Computed values

CsInCl3 in I4/m by optB86b-vdW -> lattice parameter along the a axis 16.912 Å, length of lattice vector c 11.015 Å
columbite nickel(II) niobate by optB86b-vdW -> lattice parameter along the a axis 13.991 Å, cell parameter along the b axis 5.685 Å, length of lattice vector c 5.024 Å; vs measured: a = 14.023, b = 5.677, c = 5.018 Å (columbite, orthorhombic, 300 K, Pbcn setting, powder XRD, on the paper's own axes)
sodium ferrite in Pna21, No. 33 by PBE+U -> lattice parameter along the a axis 5.767 Å, cell parameter along the b axis 7.147 Å, length of lattice vector c 5.469 Å; vs measured: a = 5.672, b = 7.136, c = 5.377 Å (diffraction, on the paper's own axes)
B11 TiAg by RPBE -> lattice parameter along the a axis 2.951 Å, length of lattice vector c 8.320 Å; vs measured: a = 4.11 Å (tP4)
γ-CuBr in F-43m by revPBE+D3 -> lattice parameter along the a axis 5.600 Å; vs measured: a = 5.68 Å (cubic)
carobbiite (potassium fluoride) by revPBE -> lattice parameter along the a axis 5.554 Å; vs measured: a = 5.347 Å (298 K)
B1 barium monosulfide by RPBE -> lattice parameter along the a axis 6.513 Å; vs measured: a = 6.39 Å (rock salt)
Pb3Bi(PO4)3 in Cc, No. 9 by DFT-PBE -> lattice parameter along the a axis 10.594 Å, cell parameter along the b axis 14.957 Å, length of lattice vector c 9.159 Å, angle between the a and c axes 125.27 degrees